Computed values

Calculations on orthorhombic FeHoO₃ with HSE06 hybrid DFT (remark: 4f levels left out) yield a theoretical electronic band gap of 3.65 eV. Measurements on FeHoO3 (Pnma) find an optical gap of 2.07 eV (taking the gap as direct, at room temperature, from a Tauc plot of absorbance, on a polycrystal).
Calculations on MgGeAs₂ (space group I4̄2d) with r²SCAN+rVV10 yield a ρ of 4.20 g/cm^3, a formation energy with respect to competing phases of 13 meV per atom and a crystal binding energy relative to isolated atoms of 3.35 eV/atom.